With r2SCAN meta-GGA, we obtain for Rb2LiVO4 (Cmc21) (remark: signs depend on the cell's orientation) an electronic contribution to the electro-optic coefficient r51 of -1.29 pm/V, an electronic contribution to the electro-optic coefficient r13 of -1.30 pm/V, an electronic contribution to the electro-optic coefficient r33 of 0.68 pm/V, an electronic contribution to the electro-optic coefficient r23 of 0.32 pm/V and an electronic contribution to the electro-optic coefficient r42 of 0.31 pm/V. With r2SCAN meta-GGA, we obtain for strontium hexafluorotitanate (No. 225) (remark: has imaginary modes) a total (electronic + ionic) dielectric constant of 5.5. With r2SCAN+rVV10, we obtain for MgZrSe3 (P21/m) (at 300 K) a 50% quantile of the κL-weighted phonon frequency distribution of 41 cm^-1 and a 90% quantile of the κL-weighted phonon frequency distribution of 113 cm^-1. With r2SCAN meta-GGA, we obtain for ordered CuAlSe0.5S1.5 (No. 5) (at 300 kelvin) a lattice thermal conductivity κL in the a direction of 6.2 W/(m K), a κ_lat (b axis) of 5.7 W/(m K) and a lattice thermal conductivity κl in the c direction of 6.1 W/(m K). With HSE06 + SOC, we obtain for holes in Ca3AsN (Pnma) a max. power factor/τ (T = 300 K) of 5.5 ×10¹⁰ W/(m K² s), a max. power factor/τ (T = 600 K) of 18 ×10¹⁰ W/(m K² s) and a max. power factor/τ (T = 900 K) of 32 ×10¹⁰ W/(m K² s). Calculations on scheelite gadolinium vanadate (at 600 kelvin) with r2SCAN meta-GGA yield a frequency below which phonons contribute 50% of κL in 100 nm grains of 80 cm^-1 and a frequency below which phonons contribute 90% of κL in 100 nm grains of 355 cm^-1. Calculations on AlAgCl5 (No. 15) with r2SCAN+rVV10 yield an average self-force constant of Ag of 113 N/m, an average self-force constant of Al of 250 N/m and an average self-force constant of Cl of 90 N/m. With r2SCAN meta-GGA, we obtain for ferruccite (NaBF4) (Cmcm) an electron Fröhlich parameter αe of 4.60, a polaron binding energy for electrons of 245 meV, a polaronic electron mass of 2.0 m0 and an average LO phonon energy of 50 meV. Calculations on electrons in Ba3Si6O9N4 (P3) with HSE06 + SOC yield a max. power factor/τ (T = 300 K) of 2.7 ×10¹⁰ W/(m K² s), a max. power factor/τ (T = 600 K) of 7.4 ×10¹⁰ W/(m K² s) and a max. power factor/τ (T = 900 K) of 12 ×10¹⁰ W/(m K² s). Calculations on ScYGe2O7 (No. 5) with r2SCAN meta-GGA (remark: signs depend on the cell's orientation) yield a second-harmonic generation coefficient d16 of -0.94 pm/V, a second-harmonic generation coefficient d14 of -0.55 pm/V, a second-harmonic generation coefficient d22 of -0.42 pm/V and a second-harmonic generation coefficient d23 of 0.28 pm/V. With r2SCAN + SOC, we obtain for conduction electrons in ordered Hg0.75Cd0.25Te (No. 31) (remark: The undoped crystal's own electrons and holes change the coefficient by 10 μV/K or more up to 10¹⁸ per cm³ at 300 K, up to 10¹⁸ at 600 K and up to 10¹⁹ at 900 K, and the second set's often at heavier doping and lower temperature too. Those values hang on the gap, and on giving electrons and holes the same relaxation time. r2SCAN can close a real gap) a Seebeck coefficient at 300 K and a carrier concentration of 1e+18 cm⁻³ of -89 uV/K and a Seebeck coefficient at 300 K and a carrier concentration of 1e+19 cm⁻³ of -43 uV/K. Calculations on PtGeS3 (C2/m) (at 300 K) with r2SCAN+rVV10 yield a 50% quantile of the κL-weighted phonon frequency distribution of 65 cm^-1 and a 90% quantile of the κL-weighted phonon frequency distribution of 138 cm^-1. With r2SCAN+rVV10, we obtain for tantalum oxytrifluoride (No. 63) (at 300 kelvin) a lattice contribution to the thermal conductivity of 5.9 W/(m K), a phonon thermal conductivity of the isotopically pure crystal of 5.9 W/(m K), a κph with boundary scattering for 100 nm grains of 5.1 W/(m K), a lattice contribution to the thermal diffusivity of 2.3 mm²/s, a CV/V of 2.59 MJ/(m³ K) and an anharmonic phonon line width in % of frequency (heat-capacity-weighted average) of 3.2. Calculations on CuAsF7 (No. 74) with r2SCAN meta-GGA yield a calculated energy gap of 1.57 eV. When SnSe (Pnma) is measured, the electronic permittivity is 16 (single crystal, along c, 295 K, far-infrared reflectance) and the refractive index is 3.8 (at 589 nm). Calculations on orthorhombic tin selenide (No. 62) with HSE06 hybrid DFT yield an electronic dielectric constant of 14.5, an optical index n of 3.81, a birefringence δ of 0.247, an electronic zero-frequency reflectivity R(0) of 0.341 and an αel of 10.6 Å³ per formula unit. With r2SCAN + SOC, we obtain for ordered Hg0.5Cd0.5Se (No. 8) (remark: The undoped crystal's own electrons and holes change the coefficient by 10 μV/K or more up to 10¹⁹ per cm³ at 300 K, up to 10¹⁹ at 600 K and up to 10²⁰ at 900 K, and the second set's often at heavier doping and lower temperature too. Those values, of which some even have their sign reversed, hang on the gap, and on giving electrons and holes the same relaxation time. r2SCAN usually makes a gap too narrow. HSE06 gives these bands a gap of 0.54 eV) an undoped Seebeck coefficient along the best-conducting direction at 300 K of -128 uV/K, an undoped Seebeck coefficient along the best-conducting direction at 600 K of -95 uV/K, an undoped Seebeck coefficient along the best-conducting direction at 900 K of -81 uV/K, an intrinsic thermopower along the second most conductive direction at 300 K of -131 uV/K, an intrinsic thermopower along the second most conductive direction at 600 K of -98 uV/K and an intrinsic thermopower along the second most conductive direction at 900 K of -86 uV/K.